[r2SCAN] Pd2Mn3 (P4/mmm, No. 123) (remark: not the ground state; doubtful: it relaxed to a cell whose proportions differ from the given one's by over 8%; without LO-TO splitting): top optical phonon = 248 cm⁻¹
[r2SCAN] KLaSrSSe2 (Cmcm, No. 63) (remark: without LO-TO splitting): top optical phonon = 247 cm⁻¹
[PBEsol] In2ScYN4 (Cm, No. 8) (remark: without LO-TO splitting): top optical phonon = 574 cm⁻¹
[PET-OMat-S (machine-learned potential)] TiSrP2O8 (C2/m, No. 12) (remark: without LO-TO splitting): top optical phonon = 1138 cm⁻¹
[PET-OMAD-S (machine-learned potential)] Sc3ZrSn2 (P-4m2) (remark: without LO-TO splitting): top optical phonon = 250 cm⁻¹
[PET-OMat-S (machine-learned potential)] YSH (P63/mmc, No. 194), under biaxial strain of +2% in the (11-20) plane (remark: without LO-TO splitting): top optical phonon = 1159 cm⁻¹
[r2SCAN] hexagonal MoP, +0.8% axial strain in the [1-100] direction (remark: without LO-TO splitting): top optical phonon = 409 cm⁻¹ [experiment: unstrained MoP (P-6m2): highest zone-centre phonon 409 cm⁻¹ (single crystal, Raman at room temperature)]
[PET-OMat-S (machine-learned potential)] Y3As2Bi (P-3m1, No. 164), under biaxial strain of +0.8% in the (0001) plane (remark: without LO-TO splitting): top optical phonon = 184 cm⁻¹
[r2SCAN] TiSi3C4 (P3m1, No. 156), external pressure of 5 GPa (remark: without LO-TO splitting): top optical phonon = 897 cm⁻¹
[PBEsol] GaAlIn2Se6 (P1, No. 1), external pressure of 2 GPa (remark: without LO-TO splitting): top optical phonon = 404 cm⁻¹
[PET-OMAD-S (machine-learned potential)] Al9Mo2Nb (Fmmm, No. 69) (remark: without LO-TO splitting): top optical phonon = 392 cm⁻¹
[PET-OMAD-S (machine-learned potential)] Mo2ZrN (P4/nmm, No. 129), same cell size and shape as ZrNb2N (remark: without LO-TO splitting): top optical phonon = 449 cm⁻¹
[PET-OMat-S (machine-learned potential)] Zn5Sr (P6/mmm, No. 191) (remark: without LO-TO splitting): top optical phonon = 192 cm⁻¹
[LDA] VGeP (I4mm, No. 107) (remark: without LO-TO splitting): top optical phonon = 331 cm⁻¹
[PBEsol] MgCa3O4 (P-43m) (remark: without LO-TO splitting): top optical phonon = 467 cm⁻¹
[r2SCAN] Co7Cu (Fm-3m) (remark: without LO-TO splitting): top optical phonon = 302 cm⁻¹
[r2SCAN] Ga2Zn3Se6 (R3, No. 146), under uniaxial strain of +2% in the [0001] direction, other dimensions fixed (remark: without LO-TO splitting): top optical phonon = 246 cm⁻¹
[PBEsol] GaAgSr (Imm2, No. 44) (remark: without LO-TO splitting): top optical phonon = 160 cm⁻¹
[r2SCAN] ilmenite-type MnGeO3 (R-3, No. 148) (remark: without LO-TO splitting): top optical phonon = 692 cm⁻¹
[HSE06] ordered K0.2Na0.8Br (R-3m, No. 166), same cell size and shape as KNa4Cl5 (remark: without LO-TO splitting): top optical phonon = 232 cm⁻¹
[r2SCAN] FeRu3La2 (R-3m, No. 166) (remark: doubtful; without LO-TO splitting): top optical phonon = 218 cm⁻¹
[r2SCAN] MgZn4SSe4 (I-4m2), +2% uniaxial strain along [001], other dimensions held (remark: without LO-TO splitting): top optical phonon = 341 cm⁻¹
[SevenNet-0 (machine-learned potential)] Ni2TaSi2 (I4/mmm, No. 139), external pressure of 10 GPa (remark: without LO-TO splitting): top optical phonon = 524 cm⁻¹
[PBEsol] SnTiBa2O6 (Fm-3m, No. 225), external pressure of 1.5 GPa (remark: without LO-TO splitting): top optical phonon = 762 cm⁻¹